Calculated properties

| Formula | Symmetry | System | experiment | Theory | Remark | Result |
|---|---|---|---|---|---|---|
| TiSnS₄(010) | No. 14 | 9.2 Å film | - | LDA | - | ionization energy 5.48 eV |
| dicobalt carbide | No. 58 | - | a = 4.447, b = 4.371, c = 2.897 Å (X-ray powder diffraction, on the paper's own axes), density = 7.76 g/cm³ | r2SCAN | - | lattice constant a 4.320 Å; lattice constant b 4.324 Å; lattice constant c 2.851 Å; density 8.099 g/cm³; mean distance to the nearest neighbour 1.882 Å; mean distance from C to its 6 nearest neighbours 1.883 Å |
| Cr₇Ge | No. 229 | far pair | - | MS-PBEl | doubtful: the reference from which the result counts may be unsound | interaction energy of the pair (negative for attraction) 2.823 eV |
| MnAu₂Ga(110) | No. 225 | 4.5 Å film | - | optPBE-vdW | - | density of states within about 0.2 eV of the Fermi level 0.516 states/eV per atom; largest spin moment on one atom 4.044 μB |
| MgAg₂SnSe₄ | No. 121 | - | - | HISS | - | calculated gap between filled and empty levels 1.547 eV |
| Fe₂TlS₂ | No. 139 | - | a = 3.755, c = 13.35 Å (X-ray diffraction) | r2SCAN | - | lattice constant a 3.652 Å; lattice constant c 13.05 Å |
| HfTiAsP | P-6m2 | Na substituting for Hf, 1 in 8 | - | PET-MAD-S 1.6 (machine-learned potential) | - | substitution energy 2.22 eV |
| BaPdAg | No. 187 | substitutional Pt on the Ag site, 1 in 12 | - | r2SCAN | - | density of states within about 0.4 eV of the Fermi level 0.345 states/eV per atom |
| Mg₂Zn₃S₄Te | No. 8 | neutral Cu at an interstitial site, 30-atom cell | - | HSE06 | - | calculated widest gap near the Fermi level 0.438 eV; net spin moment of the cell 1 μB; largest spin moment on one atom 0.058 μB |
| Au₅AgSb | No. 123 | neutral Ag vacancy defect, 28-atom cell | - | r2SCAN+SOC | - | density of states within about 0.4 eV of the Fermi level 0.368 states/eV per atom |
| C40 TaGe2 | P6422 | (0001) surface, 11.2 Å film | - | MVS | - | work function 4.52 eV |
| RhPCl₂ | - | substitutional As on the P site in a sheet, 1 in 9 | - | MS1 | doubtful: it includes the strain energy of another functional's geometry | substitution energy 0.43 eV |
| A15 trimolybdenum silicide | No. 223 | substitutional Mn on the Si site, 1 in 8 | - | PBEsol | - | density of states within about 0.4 eV of the Fermi level 0.534 states/eV per atom; spin polarisation near the Fermi level -3.25 %; net spin moment of the cell 2.966 μB; largest spin moment on one atom 2.620 μB |
| Hf₄BiAsP₂(112̄0) | No. 187 | 3.7 Å film | - | r2SCAN | - | density of states within about 0.2 eV of the Fermi level 0.483 states/eV per atom |
| TaMoS₄ | No. 160 | neutral S vacancy defect (site 4 of 4), 24-atom cell, from the pure elements | - | MS0 | doubtful: it includes the strain energy of another functional's geometry | formation energy 3.12 eV |
| TiAl₁₂(001) | No. 204 | 3.8 Å film | - | LDA | doubtful: it includes the strain energy of another functional's geometry | surface energy 1.28 J/m2 |
| Ca₃Mg₄ | No. 176 | neutral Ca vacancy defect, 28-atom cell | - | r2SCAN+D3(BJ)-ATM | - | density of states within about 0.4 eV of the Fermi level 0.715 states/eV per atom |
| HfZrAl | No. 194 | - | - | revTPSS | - | formation energy -0.32 eV/atom |
| Zr₅CN₄ | No. 71 | neutral Zr vacancy defect (site 3 of 3), 30-atom cell, from the pure elements | - | HSE06 | doubtful: it includes the strain energy of another functional's geometry | formation energy 4.50 eV |
| ordered HgSe₀.₂Te₀.₈ | No. 82 | - | - | PBEsol | - | shear modulus (Hill average) 14.19 GPa; Young's modulus (Hill average) 38.42 GPa; elastic constant C11 58.90 GPa; elastic constant C12 33.53 GPa; elastic constant C13 38.42 GPa; elastic constant C33 54.32 GPa |
| KLi₂AcBi₂ | No. 164 | substitutional Cd on the Li site, 1 in 8 | - | r2SCAN+D3(BJ)+SOC | doubtful | substitution energy 1.17 eV |
| RuIrO₄(110) | No. 109 | 11.2 Å film | - | HSE06 | - | work function 6.17 eV |
| wurtzite-stannite copper cadmium germanium sulfide | No. 31 | substitutional Hg on the Cd site, 25% Hg | undoped Cu2CdGeS4 (orthorhombic, Pmn21): band gap = 2.05 eV | DD-r2SCANH+SOC | doubtful: differences from other cells or methods may come from unequal k-meshes, smearings or other settings | calculated widest gap near the Fermi level 1.599 eV; calculated gap between filled and empty levels 1.599 eV |
| Ta4Ir5 | I4/mmm | Cu substituting for Ir (next to 6 Ir and 6 Ta), 1 in 15 | - | PBEsol | - | substitution energy 1.63 eV |